calcium magnesium telluride CaMg3Te8 (#148); SevenNet-0 (machine-learned potential); volume 31 Å³ per atom
yttrium scandium gallium nitride Y3Sc2GaN6 (#156), neutral vacant Y site (site 3 of 3), relative to the pure elements, supercell of 36 atoms; DFT (PBEsol); defect formation energy 8.8 eV
1T-titanium(IV) selenide, two-dimensional structure, layer number N = 1; DFT-LDA; work function 5.5 eV
BiSbSeTe2 (#8); LAK; calculated band gap 0.4 eV
CuAu-type copper indium selenide; r2SCAN+rVV10; volume 24 Å³ per atom [observed: CuInSe2 (I-42d): volume 24.24 Å³/atom (diffraction)]
Pb3SeTe2 (#164), (10-10) face, 3.9-Å-thick slab; DFT-LDA; work function 4.4 eV
D03-ordered triiron aluminide, neutral vacant Al site, 32-site supercell, μ_Fe at the Fe-rich limit; MACE-MPA-0 (machine-learned potential); defect formation energy 2.0 eV
magnesium monoxide (MgO), (001) face, 6.3-Å-thick slab; DFT (PBE) (remark: doubtful: it includes the strain energy of another functional's geometry); surface energy 0.8 J/m² [observed: surface energy 1.15 J/m² (single crystal, (001) face, 298 K, in air, cleavage)]
intermetallic MgAl (#166); optB88-vdW; density of states within about 0.4 eV of the Fermi level 0.427 states/eV per atom
In4AlAs2Sb3 (#160); PET-OMat-S+D3(BJ) (machine-learned potential); volume 31 Å³ per atom
monoclinic KO3Cl (#11), (010) face, 14.0-Å-thick slab; PET-MAD-S 1.6 (machine-learned potential); surface energy 0.2 J/m²
intermetallic Ni2Al3In3 (#10); WC; density of states within about 0.4 eV of the Fermi level 0.402 states/eV per atom
titanium(III) nitride (TiN), (001) face, 6.3-Å-thick slab; DFT-LDA; mean distance to the nearest neighbour 2.028 Å; distance between the film's outermost nuclei 4.295 Å; shortest distance between two atoms 1.963 Å
intermetallic Li3Al2 (#166), Si substituting for Al, 1 out of 14; DFT (PBE); lattice constant a 4.425 Å; lattice constant c 14.08 Å; mean distance from the doped site to its 14 nearest neighbours 2.901 Å; change in volume per atom -1.185 %
intermetallic La9Pd5Pt (#1); DFT (r2SCAN); volume 28 Å³ per atom
SrCdF4 (R-3m), (11-20) surface, 4.0 Å film; DFT (PBEsol); mean distance to the nearest neighbour 2.265 Å; distance between the film's outermost nuclei 2.310 Å; shortest distance between two atoms 2.245 Å
TaSiAs (#129), (100) face, 5.2-Å-thick slab; DFT (PBEsol); surface energy 2.2 J/m²
HfZr2CN2 (#71), (001) face, 14.7-Å-thick slab; vdW-DF-cx; density of states within about 0.2 eV of the Fermi level 0.317 states/eV per atom
Ge7Sn2Si (#44); PET-OMat-S (machine-learned potential); volume 26 Å³ per atom
SnSb (I-4m2), (100) surface, 14.9 Å film; DFT (PBEsol); work function 4.3 eV
Ge2Si3 (#160), neutral antisite Si on the Ge sublattice (next to 4 Ge), 40-site supercell, μ_Si at the Si-rich limit; DFT (PBEsol) (remark: doubtful: it includes the strain energy of another functional's geometry); defect formation energy 0.1 eV
rock salt chromium(III) nitride, (110) face, 7.2-Å-thick slab; DFT (PBEsol) (remark: not the ground state; doubtful: the cells may be in different spin or electronic states, so their differences needn't come from the stated change); density of states within about 0.2 eV of the Fermi level 0.926 states/eV per atom; spin polarisation near the Fermi level 27.65 %; largest spin moment on one atom 2.161 μB
indium gallium selenide In3GaSe4 (#6); r2SCAN+D4; calculated band gap 0.7 eV
niobium tungsten silicide NbWSi4 (#65); DFT (PBEsol); elastic Debye temperature 634.2 K